Mn5FeCr6N12 (#123)
functional: r²SCAN
mass per unit volume: 6.23 g/cm³
E_coh: 4.79 eV atom⁻¹
N(EF): 0.21 per eV per atom

Cu13Ta3Nb9O36 (#1)
functional: r²SCAN
K0: 68 GPa

LuAlO3 (P63/mmc), (10-10) surface
functional: r²SCAN
ionization energy: 5.5 eV

Mo17TcS36 (Amm2)
functional: r2SCAN+rVV10
mass per unit volume: 4.91 g/cm³
E_compound − E_competing phases: 16 meV per atom
E_coh: 5.03 eV atom⁻¹

Y6Ge4SiTe (#11)
functional: r²SCAN
formation energy: -1.1 eV atom⁻¹

Rb2CuVS4 (Fddd)
functional: r2SCAN+rVV10
average volume per atom: 26 Å³ per atom
observed: volume 26.55 Å³/atom (293 K, diffraction)

Ag3BiF6 (P21/c)
functional: DD-RSH-CAM with spin-orbit coupling
theoretical energy gap: 5.7 eV

Rh3In6Te (#42), (011) face
functional: r²SCAN
E_surf: 0.9 J/m2

RbV4O10 (#12), (001) face
functional: r²SCAN
WF: 5.3 eV

Ba4Fe3Cr(SO4)8 (#2)
functional: r2SCAN+U
mass per unit volume: 3.87 g/cm³
E_compound − E_competing phases: 35 meV per atom

ZrRuB (#51)
functional: PBEsol
K0: 239 GPa

RbInAs (P21/c)
functional: r2SCAN+rVV10
K0: 24 GPa

W4BeB4 (#38), (100) face
functional: r²SCAN
E_surf: 2.8 J/m2

chalcopyrite CuBSe2 (I-42d)
functional: r2SCANh
magnetic moment per atom: 0.0 μB per atom

Ta3Ni4Si2 (#63)
functional: r²SCAN
mass per unit volume: 12.01 g/cm³
E_compound − E_competing phases: 5 meV per atom
E_coh: 6.34 eV atom⁻¹
N(EF): 0.63 per eV per atom

ilmenite cadmium titanium oxide (#148)
functional: r2SCAN+U+rVV10
average volume per atom: 12 Å³ per atom
observed: volume 11.85 Å³/atom (diffraction)